Calculated properties

At the r²SCAN+rVV10 level, GeS<sub>2</sub> in P4<sub>2</sub>/nmc shows a volume of 22.2 Å³/atom. When GeS2 (I-42d) is measured, the volume is 22.88 Å³/atom (diffraction).

According to r2SCAN, Ba<sub>9</sub>V<sub>4</sub>Sb<sub>2</sub>O<sub>24</sub> in P-3m1 has a density of 5.36 g/cm³, an energy above competing phases of 25 meV/atom and a cohesive energy of 5.70 eV/atom.

At the r2SCAN level, YSb(BF<sub>4</sub>)<sub>2</sub>F<sub>6</sub> in C222<sub>1</sub> shows a net magnetic moment of 0.00 μB/atom.

According to r²SCAN with spin-orbit coupling, LiMg<sub>2</sub>Cd<sub>2</sub>AlTe<sub>6</sub> in C222 has a band gap with spin-orbit coupling in r2SCAN of 2.11 eV.

According to r2SCAN, B<sub>3</sub>AsO<sub>6</sub> in C2/c has a formation energy of -2.20 eV/atom.

At the r²SCAN+rVV10 level, V<sub>3</sub>O<sub>7</sub> in C2/c shows a bulk modulus of 149 GPa.

At the r2SCAN level, the (110) face of BaPbGaTaO<sub>6</sub> in F-43m shows an ionization energy of 6.40 eV.

According to r2SCAN, KBaScWO<sub>6</sub> in P4/nmm has a density of 6.25 g/cm³, an energy above competing phases of -11 meV/atom and a cohesive energy of 6.18 eV/atom.

At the r²SCAN+rVV10 level, the (101) face of LiSrSb in Pnma shows a surface energy of 0.77 J/m2.

According to r2SCAN, Ti<sub>3</sub>B<sub>16</sub>O<sub>6</sub>N<sub>16</sub> in P-3 has a volume of 10.0 Å³/atom.

According to an estimate of Ce³⁺'s light (r²SCAN+U ΔSCF and a learned potential's force constants, scaled to measurement), YAlBr6 in C2/c has an estimated energy of Ce³⁺'s 5d-4f emission of 3.38 eV.

At the HSE06+D3 level, InNHF in P2<sub>1</sub>2<sub>1</sub>2<sub>1</sub> shows a calculated band gap of 3.48 eV.

According to r²SCAN+rVV10, CsRb<sub>2</sub>Ga<sub>6</sub>Ge<sub>7</sub>As<sub>4</sub> in F-43m has a formation energy of -0.28 eV/atom.

At the RPBE level, the (100) face of Ba<sub>3</sub>GaO in Pm-3m (remark: on the Ba2O side of (100), next to Ba and Ga) shows a barrier to splitting gaseous N2 in RPBE of 0.92 eV, a barrier to splitting adsorbed N2 in RPBE of 1.51 eV, a transition-state energy for splitting N2 in RPBE of 0.92 eV and an energy of N2's fragments side by side in RPBE of -0.63 eV.

According to the study of a defect (r²SCAN+rVV10, against HSE06's band edges, with one trapped carrier's self-interaction removed), N on O's site in Y2O2Se in I4/mmm has a defect's formation energy in mid-gap, under the growth that favours it of 0.96 eV.

At the HSE06 level, In<sub>2</sub>Ta<sub>4</sub>O<sub>11</sub> in R-3c shows a calculated least direct gap of 2.11 eV, a calculated band gap with spin-orbit coupling of 1.64 eV, a density of 8.77 g/cm³ and an energy above competing phases of 73 meV/atom.

At the r2SCAN level, Fe6AlGe in P-6m2 shows a density of 7.39 g/cm³, an energy above competing phases of 49 meV/atom, a cohesive energy of 4.52 eV/atom and a states at Fermi level of 0.51 per eV per atom.

At the r²SCAN+rVV10 level, Be<sub>7</sub>P<sub>3</sub>ON<sub>9</sub> in Pmc2<sub>1</sub> shows a formation energy of -1.40 eV/atom.

At the r²SCAN+U level, Ni<sub>7</sub>Sc<sub>2</sub>O<sub>10</sub> in P-1 shows a bulk modulus of 179 GPa.

At the r2SCAN level, the (100) face of ZnBeO<sub>2</sub> in Pmc2<sub>1</sub> shows a surface energy of 1.14 J/m2.

At the HSE06 level, Sr<sub>9</sub>In<sub>2</sub>As<sub>6</sub>Te<sub>3</sub> in C2/m shows a calculated band gap of 1.42 eV.

According to r²SCAN+rVV10, Cr<sub>2</sub>HfO<sub>8</sub> in P-1 has a volume of 14.6 Å³/atom.

At the r2SCAN level, NiIrSn<sub>3</sub> in Pnma shows a net magnetic moment of 0.00 μB/atom.

According to r2SCAN, pyrochlore La<sub>2</sub>Hf<sub>2</sub>O<sub>7</sub> in Fd-3m has a density of 7.95 g/cm³, an energy above competing phases of -69 meV/atom and a cohesive energy of 7.54 eV/atom. Experiment gives it a density of 7.84 g/cm³ (pyrochlore).

At the HSE06 level, Bi2MoO6 in Pca21 shows a calculated least direct gap of 3.25 eV and a calculated band gap with spin-orbit coupling of 3.20 eV. Experiment gives it a band gap of 2.74 eV (orthorhombic, powder, UV-vis diffuse reflectance).

According to r²SCANh, the neutral titanium vacancy in Ti<sub>2</sub>Si<sub>2</sub>O<sub>7</sub> in C2/m has a change of the net moment by a vacancy of 0.00 μB.

At the r2SCAN level, SrPd<sub>3</sub>O<sub>4</sub> in Pm-3n shows a volume of 12.5 Å³/atom. Measurements on SrPd3O4 (Pm-3n) find a volume of 12.36 Å³/atom (diffraction).

According to r2SCAN, the (230) face of Na<sub>2</sub>ZnGeO<sub>4</sub> in Pc (remark: may be polar) has a surface energy of 0.77 J/m2.

At the r2SCAN level, zinc-blende LiF shows a density of 2.18 g/cm³, an energy above competing phases of 44 meV/atom and a cohesive energy of 4.36 eV/atom. When LiF (Fm-3m) is measured, the density is 2.64 g/cm³ (single crystal, 295.4 K) and the cohesive energy is 854.33 kJ/mol (298.15 K, atomisation enthalpy at 298 K).

At the r2SCAN level, the neutral oxygen vacancy in Ca<sub>6</sub>HfO<sub>8</sub> in Fm-3m (oxygen-rich environment) shows a formation energy of 7.20 eV.

At the r2SCAN level, monoclinic Ba<sub>2</sub>TiO<sub>4</sub> shows a density of 5.16 g/cm³, an energy above competing phases of -21 meV/atom and a cohesive energy of 6.16 eV/atom. In the lab, it shows a density of 5.3 g/cm³ (pycnometric).

According to r2SCAN, CuZnScS3 in R3m has a shear modulus of 39 GPa and a Young's modulus of 102 GPa.